Task: estimate the DFT (LDA) result for TaSi in Cmmm.
Answer: mean atomic volume 15.2 Å³/atom

Task: estimate the r2SCAN+D3(BJ) result for Ta3Hf4TiSi8 in Pmm2.
Answer: mean atomic volume 16.3 Å³/atom

Task: estimate the WC result for ZnCdMg2O4 in P4/mmm ((100) plane strained biaxially by -1%).
Answer: mean atomic volume 10.5 Å³/atom

Task: estimate the DFT-PBEsol result for Nb3Zr2C2N3 in R3m.
Answer: mean atomic volume 11.2 Å³/atom

Q: What does PET-OMat-S+D3(BJ) (machine-learned potential) give for ZrHfS4 in P-1?
A: The mean atomic volume is 21.7 Å³/atom.

Task: estimate the PET-OMAD-S (machine-learned potential) result for PbCdSSe in R3m ((10-10) plane strained biaxially by -2%).
Answer: mean atomic volume 23.4 Å³/atom

In the lab, YTaO4 (P2/c) shows a volume of 12.22 Å³/atom (diffraction).
Task: estimate the DFT-PBE result for YTaO4 in P-4m2.
Answer: mean atomic volume 11.7 Å³/atom

In experiments on unstrained ZrN (Fm-3m), the volume is 11.99 Å³/atom (diffraction).
Task: estimate the DFT-PBEsol result for rock-salt zirconium mononitride ((001) plane strained biaxially by +2.4%).
Answer: mean atomic volume 12.3 Å³/atom

In experiments on MgS (Fm-3m), the volume is 17.61 Å³/atom (diffraction).
Task: estimate the SCAN result for B3 magnesium sulphide.
Answer: mean atomic volume 22.4 Å³/atom

Task: estimate the MACE-MPA-0 (machine-learned potential) result for CdSnO3 in C2/m (-2.4% biaxial strain in the (001) plane).
Answer: mean atomic volume 14.2 Å³/atom

As measured, unstrained SiC (6-layer polytype, P63mc) has a volume of 10.36 Å³/atom (diffraction).
Task: estimate the PET-MAD-S 1.6 (machine-learned potential) result for 6H-silicon carbide (+0.5% [11-20] uniaxial strain).
Answer: mean atomic volume 10.4 Å³/atom

Task: estimate the PET-OMAD-S (machine-learned potential) result for MgHgS2 in P4/mmm.
Answer: mean atomic volume 19.0 Å³/atom

Task: estimate the PET-OMat-S (machine-learned potential) result for RuIrCo2 in P4/mmm.
Answer: mean atomic volume 12.4 Å³/atom

Task: estimate the MACE-MPA-0 (machine-learned potential) result for GeBi2S2Te2 in Cm.
Answer: mean atomic volume 31.2 Å³/atom

Q: What does DFT-PBEsol give for ZnCdSeTe in P3m1?
A: The mean atomic volume is 28.1 Å³/atom.

Q: What does SevenNet-l3i5 (machine-learned potential) give for Al12Hf3Sc in P4mm?
A: The mean atomic volume is 17.3 Å³/atom.